- HgSbS₂Cl [#62]: PET-OMat-S+D3(BJ) (machine-learned potential) formation energy per atom -0.52 eV atom⁻¹
- Cd4Zn2Te3S3 [C2]: PBEsol formation energy per atom -0.50 eV atom⁻¹
- HfZrN₂O [#8]: r2SCAN (remark: doubtful: it includes the strain energy of another functional's geometry) formation energy per atom -2.43 eV atom⁻¹
- WMoSe₄ [#12], ultrathin sheet, 1-layer slab: LDA (remark: doubtful: it includes the strain energy of another functional's geometry) formation energy per atom -0.55 eV atom⁻¹
- Ca₂I₃Br [#12]: PET-OMat-S (machine-learned potential) formation energy per atom -1.84 eV atom⁻¹
- PdNiGe₂ [#31]: RPBE (remark: doubtful: it includes the strain energy of another functional's geometry) formation energy per atom -0.29 eV atom⁻¹
- SnSiO₄ [#3]: MACE-MPA-0 (machine-learned potential) formation energy per atom -2.21 eV atom⁻¹
- HfTe2 [P-3m1]: MACE-MPA-0 (machine-learned potential) (remark: doubtful: it includes the strain energy of another functional's geometry) formation energy per atom -0.83 eV atom⁻¹
- Ga3AlAs4 [Cm]: PET-OMat-S (machine-learned potential) formation energy per atom -0.36 eV atom⁻¹
- CsLiCl₂ [#129]: PBE formation energy per atom -1.94 eV atom⁻¹
- In₆Se₃Te₂S [#8]: PBE+D3(BJ) formation energy per atom -0.42 eV atom⁻¹
- rhombohedral LaAlO3 [R-3c]: PBE formation energy per atom -3.28 eV atom⁻¹ [experiment: formation enthalpy -3588 kJ/mol for La2Al2O6, or -3.7185 eV/atom (298 K)]
- ZnAl₂O₄ (zinc aluminate) [#63]: SevenNet-0 (machine-learned potential) formation energy per atom -2.49 eV atom⁻¹ [experiment: ZnAl2O4 (cubic, Fd-3m): formation enthalpy -2067 kJ/mol]
- La3Au4Sn4 [Immm]: PET-MAD-S 1.6 (machine-learned potential) formation energy per atom -0.79 eV atom⁻¹
- Ti₂SiGe [#12]: MACE-MPA-0 (machine-learned potential) formation energy per atom -0.49 eV atom⁻¹
- Cd₂In₃GaS₈ [#5]: r²SCAN+D3(BJ) (remark: doubtful: it includes the strain energy of another functional's geometry) formation energy per atom -0.82 eV atom⁻¹
- Li4Mg4AsP3 [P-43m]: MACE-MPA-0 (machine-learned potential) formation energy per atom -0.76 eV atom⁻¹
- PrOCl (praseodymium oxychloride) [#129]: SevenNet-0 (machine-learned potential) formation energy per atom -3.08 eV atom⁻¹ [experiment: formation enthalpy -1014 kJ/mol (powder, average of published experimental values)]
- HfTi₂Nb₃N₆ [#25]: r2SCAN formation energy per atom -1.53 eV atom⁻¹
- Zr3CN2 [P-3m1]: LDA (remark: doubtful: it includes the strain energy of another functional's geometry) formation energy per atom -1.85 eV atom⁻¹
- SnGe5C6 [Cm]: r2SCAN formation energy per atom 0.42 eV atom⁻¹
- Sc₂GaAlN₄ [#156]: PET-MAD-S 1.6 (machine-learned potential) formation energy per atom -1.48 eV atom⁻¹
- NbWO₄ [#113]: r2SCAN (remark: doubtful: it includes the strain energy of another functional's geometry) formation energy per atom -2.43 eV atom⁻¹
- HgMgZn₂S₂Se₂ [#1]: PET-OMat-S+D3(BJ) (machine-learned potential) formation energy per atom -0.74 eV atom⁻¹
- In5P3Sb2 [I-4m2]: PET-OMAD-S (machine-learned potential) formation energy per atom -0.11 eV atom⁻¹
- WSSe [#8]: rev-vdW-DF2 formation energy per atom -0.76 eV atom⁻¹
- PbCl2-type calcium fluoride: PBE (remark: doubtful: it includes the strain energy of another functional's geometry) formation energy per atom -3.87 eV atom⁻¹ [experiment: CaF2 (fluorite, Fm-3m): formation enthalpy -1228 kJ/mol (298.15 K)]
- Hf2S2SeTe [Pm]: PBE+D3(BJ) formation energy per atom -1.38 eV atom⁻¹
- Ni₃Sn₂Sb₂ [#12]: MACE-MPA-0 (machine-learned potential) formation energy per atom -0.21 eV atom⁻¹
- Al4Sb3P [P-43m]: PET-OMat-S+D3(BJ) (machine-learned potential) formation energy per atom -0.15 eV atom⁻¹
- WMoS₂Se₂ [#8]: SevenNet-l3i5+D3(BJ) (machine-learned potential) formation energy per atom -0.81 eV atom⁻¹
- Hf₃ZrMoWN₆ [#146]: r2SCAN formation energy per atom -1.11 eV atom⁻¹